With DFT (PBE), we obtain for Ga2S2Te (space group No. 139) an atomic volume of 20.2 Å3/atom.
Calculations on the tantalum niobium arsenide TaNbAs2 (space group No. 44) ((001) biaxial strain, ε = -0.5%) with PET-OMat-S (machine-learned potential) yield an atomic volume of 17.7 Å3/atom.
Measurements on Bi (R-3m) find a volume of 35.07 Å³/atom (78 K, diffraction). Calculations on simple cubic Bi (space group No. 221) with DFT (PBE) yield an atomic volume of 35.2 Å3/atom.
With DFT (r2SCAN), we obtain for intermetallic Hf3Cu4Ga2 (space group No. 189) an atomic volume of 15.5 Å3/atom.
Calculations on the strontium gadolinium manganese oxide SrGdMn2O5 (space group No. 139) with PBE+U yield an atomic volume of 13.5 Å3/atom.
Calculations on the gallium aluminum nitride GaAlN2 (space group No. 160) with DFT (PBEsol) yield an atomic volume of 10.9 Å3/atom.
With PBE+D3(BJ), we obtain for 2H-WSSe (space group No. 186) ((0001) biaxial strain, ε = +1%) an atomic volume of 18.9 Å3/atom.
With revTPSS, we obtain for intermetallic TlBi2 (space group No. 191) an atomic volume of 30.8 Å3/atom.
In experiments on unstrained MnPt (P4/mmm), the volume is 14.66 Å³/atom (diffraction). With DFT (PBEsol), we obtain for L10 MnPt ((001) biaxial strain, ε = +3%) (remark: doubtful: the run may have ended in a false, metastable or unconverged electronic or spin state) an atomic volume of 14.3 Å3/atom.
With r²SCAN+rVV10, we obtain for intermetallic WMo7Ir5Pt3 (space group No. 6) an atomic volume of 14.8 Å3/atom.
In the lab, TaS2 (Fmm2) shows a volume of 35.06 Å³/atom (diffraction). Calculations on 1T-TaS2 (space group No. 164) with PBE+D3(BJ) yield an atomic volume of 18.5 Å3/atom.
With SevenNet-l3i5 (machine-learned potential), we obtain for Cd3S2Se (space group No. 156) an atomic volume of 27.4 Å3/atom.